Simulation summary

1. Ba1 La3 Pd1 (I4mm): r2SCAN+D3(BJ)-ATM atomic volume 38.3 A^3/atom
2. Rh3 Sr1 Zn2 (P6/mmm): SevenNet-0 (machine-learned potential) atomic volume 18.2 A^3/atom
3. Cu2 Ga1 Ti1 (P4/mmm): r2SCAN+rVV10 atomic volume 13.5 A^3/atom
4. Al1 Ni2 Pt1 (I-4m2): AM05 atomic volume 12.2 A^3/atom
5. As4 Ba3 Na4 Sr1 (P-43m): r2SCAN+SOC atomic volume 34.0 A^3/atom
6. Au1 Nb3 (Pm-3n), under biaxial strain of +1.5% in the (111) plane: r2SCAN+SOC atomic volume 17.9 A^3/atom [experiment: unstrained Au1 Nb3 (Pm-3n): volume = 17.56 Å³/atom (diffraction)]
7. Ti3Sn (Pm-3m): rSCAN atomic volume 17.8 A^3/atom
8. Ca1 S2 Sn1 (P4/mmm), under biaxial strain of -1.5% in the (001) plane: SevenNet-0 (machine-learned potential) atomic volume 24.1 A^3/atom
9. C1 N2 Nb4 (I-4m2): PET-MAD-S 1.6 (machine-learned potential) atomic volume 12.3 A^3/atom
10. Ca1 Nb1 O3 (I4/mcm): HSE06 atomic volume 12.3 A^3/atom
11. As1 Ba1 Br1 Sr1 (R3m): HSE06 atomic volume 36.4 A^3/atom
12. Mo2 Se6 Ti1 (C2/m): r2SCAN+rVV10 atomic volume 21.3 A^3/atom
13. CdI2-type NiO2: rVV10 (remark: doubtful: it relaxed to a cell whose proportions differ from the given one's by over 8%) atomic volume 10.0 A^3/atom
14. Pb3 Se4 Sn2 Te1 (R3m): PET-OMAD-S (machine-learned potential) atomic volume 28.5 A^3/atom
15. MgSe (P42/mnm): r2SCAN atomic volume 27.4 A^3/atom
16. Br5 Cs2 Hf1 I1 (I4mm), uniaxial strain ε = +1% along [110]: PET-OMat-S (machine-learned potential) atomic volume 41.3 A^3/atom
17. Ba1 Mg1 O2 (P4/mmm): r2SCAN+D4 atomic volume 16.6 A^3/atom
18. BaYF5 (P4/mmm), -2.25% biaxial strain in the (001) plane: r2SCAN+D3(BJ) atomic volume 13.6 A^3/atom
19. ordered Si0.5Ge0.5 (P6_3mc), under biaxial strain of -0.5% in the (10-10) plane: r2SCAN atomic volume 21.1 A^3/atom
20. Hg1 Pb2 Se1 Te2 (Imm2): r2SCAN+rVV10 atomic volume 30.2 A^3/atom
21. herzenbergite (SnS): PBEsol (remark: doubtful: it relaxed to a cell whose proportions differ from the given one's by over 8%) atomic volume 23.3 A^3/atom [experiment: volume = 24.54 Å³/atom (diffraction)]
22. antifluorite Li2S (Fm-3m): MACE-MPA-0 (machine-learned potential) atomic volume 15.7 A^3/atom [experiment: volume = 15.62 Å³/atom (diffraction)]
23. C1 P1 Zr2 (R-3m): LDA atomic volume 15.0 A^3/atom
24. Au1 Mg1 Sr2 (Amm2): PET-OMat-S (machine-learned potential) atomic volume 33.9 A^3/atom
25. YNiGa2Al4 (P4/mmm): MACE-MPA-0 (machine-learned potential) atomic volume 17.5 A^3/atom
26. CaPbSe2 (R-3m): PBEsol atomic volume 27.0 A^3/atom
27. Co1 Fe2 Ir6 (P-31m), under biaxial strain of +4.5% in the (0001) plane: HSE06 (remark: doubtful: the cell isn't fully relaxed) atomic volume 14.4 A^3/atom
28. Nb1 O1 (Pm-3m), uniaxial strain ε = +0.5% along [111]: LDA atomic volume 12.3 A^3/atom [experiment: unstrained Nb1 O1 (Pm-3m): volume = 12.44 Å³/atom (diffraction)]
29. BaCaF2 (R-3m), +0.8% uniaxial strain along [11-20]: r2SCAN atomic volume 26.4 A^3/atom
30. Cd1 In1 N4 P1 Zn1 (Pc): PBEsol atomic volume 12.3 A^3/atom
31. Al3 As2 Ga3 P4 (P3m1): PBEsol atomic volume 21.1 A^3/atom
32. Ag2CdSiTe4 (I-42m): vdW-DF-C09 atomic volume 30.7 A^3/atom